The (100) facet of ZrTiGeSi$_{3}$ (C2) (4.3 Å film) was studied in PBEsol, where its density of states within about 0.2 eV of the Fermi level equals 0.502 states/eV per atom.
Within PBEsol, L10 CoPt (P4/mmm) is found to have a density of states within about 0.2 eV of the Fermi level of 1.106 states/eV per atom, a mean Fermi velocity of 3.873 10⁵ m/s, a spin polarisation near the Fermi level of -61.74 % and a largest spin moment on one atom of 1.828 μB. As measured, it has an ordered moment of 1.7 μB (for Co, on a powder).
Within PBE, the (11$\bar{2}$0) facet of HfWN$_{2}$ (P$\bar{6}$m2) (7.4 Å film) is found to have a density of states within about 0.2 eV of the Fermi level of 0.561 states/eV per atom.
Within LDA, the (010) facet of NiAuSn$_{8}$ (C222) (11.4 Å film) (remark: doubtful) is found to have a density of states within about 0.2 eV of the Fermi level of 0.459 states/eV per atom.